Simulation summary

Ti2Co3Al (#166) (constrained to the Sc2Co3Al lattice) was studied in TPSS, where its mean density of states in a window of roughly ±0.2 eV centred on EF equals 0.992 states/eV per atom.

Within PET-OMAD-S (machine-learned potential), MgSO4 (#31) is found to have a bulk modulus K of 77 GPa. Measurements on MgSO4 (Cmcm) find a bulk modulus of 64.11 GPa (neutron powder diffraction to 6.4 GPa at room temperature).

AlB2N2P (#119) (-1.5% uniaxial deformation along [001]) was studied in DFT (PBEsol), where its strain-induced change in total energy equals 2.126 meV/atom and its stress along the uniaxial loading direction (positive for tension) equals -4.760 GPa.

CaZn3Se3Te (#160) was studied in r2SCAN meta-GGA, where its computed lowest direct band-gap energy E_dir equals 1.225 eV.

Within r2SCAN meta-GGA, AgGaSSe (C2/m) (remark: doubtful: it includes the strain energy of another functional's geometry) is found to have a ΔEf of -0.2 eV atom⁻¹.

Within rigid-ion Morse (force field), Mg3ZnO4 (C2/m) (-1.6% biaxial strain in the (010) plane) is found to have a strain-induced change in total energy of 5.462 meV/atom and an average in-plane stress (σxx + σyy)/2 (tensile > 0) of -5.923 GPa.

Cu2CdSiSSe3 (#8) (+1.6% uniaxial deformation along [100]) was studied in PBE0, where its lowest q = 0 optical phonon frequency ν_opt (minus sign if imaginary) equals 51.29 cm⁻¹.

Within r2SCAN+rVV10, ZrTiSnS6 (#156) (constrained to the ZrTiSnSe6 lattice) is found to have a computed lowest direct band-gap energy E_dir of 0.833 eV.